First-principles data

formula, space group, case, theory, remark, result, experiment
Y-Cu-In compound YCuIn, P-62m, "(10-10) surface, 19.3 Å thick layer", LDA, doubtful, electronic DOS in a window of about ±0.2 eV centered on the Fermi energy 0.635 states/eV per atom, -
Pd-Au-Ag-In compound PdAuAgIn, I-4m2, "(100) surface, 8.3 Å thick layer", GGA-PBEsol, -, electronic DOS in a window of about ±0.2 eV centered on the Fermi energy 0.370 states/eV per atom, -
Er-Pt compound ErPt, Pnma, -, WC, -, electronic DOS in a window of about ±0.2 eV centered on the Fermi energy 8.594 states/eV per atom; spin polarization around the Fermi energy -95.56 %; highest spin moment of any atom 2.527 μB, "ordered moment 8.1 μB (polycrystal, for Er, 4.2 K, neutron diffraction)"
lanthanum rhodium phosphide LaRhP, I4_1md, "(110) surface, 4.3 Å thick layer", r2SCAN+SOC, -, electronic DOS in a window of about ±0.2 eV centered on the Fermi energy 0.611 states/eV per atom, -
iron germanide Fe5Ge, P-3m1, -, SOGGA, -, electronic DOS in a window of about ±0.2 eV centered on the Fermi energy 0.816 states/eV per atom; spin polarization around the Fermi energy -20.95 %; highest spin moment of any atom 2.378 μB, -
Ca-Ga-Al compound Ca2GaAl2, C2/m, "(010) surface, 8.9 Å thick layer", LDA, -, electronic DOS in a window of about ±0.2 eV centered on the Fermi energy 0.634 states/eV per atom, -
Sc-Co-Cu compound Sc4CoCu3, P4/mmm, "(110) surface, 8.9 Å thick layer", GGA-PBEsol, doubtful, electronic DOS in a window of about ±0.2 eV centered on the Fermi energy 0.853 states/eV per atom, -
BaPdP, I41md, "(100) surface, 6.6 Å film", TM, -, electronic DOS in a window of about ±0.2 eV centered on the Fermi energy 0.877 states/eV per atom, -